Simulation summary

Ag2YMg (space group P4/mmm) was studied in SCAN, where its DOS within ~0.4 eV of EF equals 0.509 states/eV per atom.

La3Y3Zn3AlGa2 (space group Imm2) was studied in AM05 (remark: doubtful: it includes the strain energy of another functional's geometry), where its formation energy referenced to the F-43m phases of LaYZnAl and LaYZnGa equals -0.104 meV atom⁻¹.

Ni10PtFe (space group C2/m) (uniaxial strain ε = -1.6% along [010]) was studied in r²SCAN, where its a equals 7.151 Å, its length of lattice vector b equals 6.984 Å, its lattice parameter c equals 5.615 Å, its density ρ equals 10.47 g/cc, its average nearest-neighbor distance ⟨dNN⟩ equals 2.456 Å and its shortest Pt–neighbor distance in the first coordination shell equals 2.499 Å.

ordered Hg0.4Zn0.6Se0.8Te0.2 (space group R3m) (under an applied pressure of 6 GPa) was studied in r2SCANh, where its calculated energy gap equals 0.80 eV.

Within PET-MAD-S 1.6+D3(BJ) (machine-learned potential), InTlFr2Cl6 (space group Fm-3m) (remark: without LO-TO splitting) is found to have a highest optical phonon frequency at Γ of 271 cm-1.

Within GGA-PBEsol, Pb2Sb2O7 (space group C2/m) is found to have an E_form of -1.21 eV atom⁻¹.

SnAg2MgSe4 (space group I-42m) was studied in GGA-PBEsol, where its elastic constant C44 equals 18.60 GPa, its VRH Poisson's ratio equals 0.386, its polycrystalline longitudinal sound velocity equals 3.620 km/s, its transverse sound velocity vt of the polycrystalline aggregate equals 1.560 km/s and its ΘD (elastic) equals 175.4 K.

Within LDA, MgIr2 (space group Fd-3m) is found to have a DOS within ~0.2 eV of EF of 0.931 states/eV per atom.

Within r2SCAN+rVV10, SnCdCuAgSe2S2 (space group P1) is found to have an E_form of -0.46 eV atom⁻¹.

Within GGA-PBEsol, delafossite AlAgO2 (space group R-3m) (remark: without LO-TO splitting) is found to have a highest optical phonon frequency at Γ of 695 cm-1. Experimentally, it has a highest zone-centre phonon of 711 cm⁻¹ (3-layer polytype, powder, Raman).

ordered CdS0.75Te0.25 (space group Cm) (uniaxial strain ε = -1.5% along [100]) was studied in HSEsol+SOC, where its cell volume per atom equals 26.6 Å³/atom.

Within GGA-PBEsol, WV2TiN4 (space group P3m1) is found to have an elastic constant C33 of 839.0 GPa, an elastic constant C44 of 240.4 GPa, a VRH Poisson's ratio of 0.211, a polycrystalline longitudinal sound velocity of 8.704 km/s, a transverse sound velocity vt of the polycrystalline aggregate of 5.269 km/s and a ΘD (elastic) of 831.1 K.

Within PET-MAD-S 1.6 (machine-learned potential), MgZr2Zn (space group P4/mmm) is found to have a min. optical phonon freq. at Γ (imag. as negative) of 108.8 cm-1.

InGaSbAs (space group Pmc21) was studied in r²SCAN, where its density ρ equals 5.527 g/cc, its average nearest-neighbor distance ⟨dNN⟩ equals 2.586 Å, its a equals 4.286 Å, its length of lattice vector b equals 7.489 Å, its lattice parameter c equals 7.137 Å and its mean Sb-site bond distance (CN = 4) equals 2.720 Å.

Within r²SCAN, AlLi3P2 (space group Ibam) (remark: without LO-TO splitting) is found to have a highest optical phonon frequency at Γ of 514 cm-1.

Within GGA-PBEsol, ScYRb2S4 (space group P2/m) is found to have a cell volume per atom of 25.0 Å³/atom.

Al2SrC2 (space group P-3m1) was studied in HSE, where its calculated energy gap equals 1.13 eV.

Al5CuHf (space group P4/mmm) was studied in r2SCAN-L, where its E_form equals -0.24 eV atom⁻¹.

ordered ZrTaSi0.5Ge0.5 (space group Cmcm) was studied in r²SCAN, where its cell volume per atom equals 18.4 Å³/atom.

NbAg3SeTe3 (space group R3m) was studied in GGA-PBEsol (remark: without LO-TO splitting), where its highest optical phonon frequency at Γ equals 311 cm-1.

Within MS0, LiNbO2 (space group P63/mmc) (-1% uniaxial strain along [11-20]) is found to have a cell volume per atom of 9.4 Å³/atom. As measured, unstrained LiNbO2 (P63/mmc) has a volume of 9.66 Å³/atom (diffraction).

InAl2Y6Li3 (space group Immm) was studied in r²SCAN, where its cell volume per atom equals 24.9 Å³/atom.

NbBaP2O8 (space group C2/m) was studied in WC, where its cell volume per atom equals 14.2 Å³/atom.

Sn2Ni (space group R-3m) (using the AuSn2 cell parameters) was studied in MACE-MPA-0 (machine-learned potential) (remark: doubtful), where its min. optical phonon freq. at Γ (imag. as negative) equals 81.13 cm-1.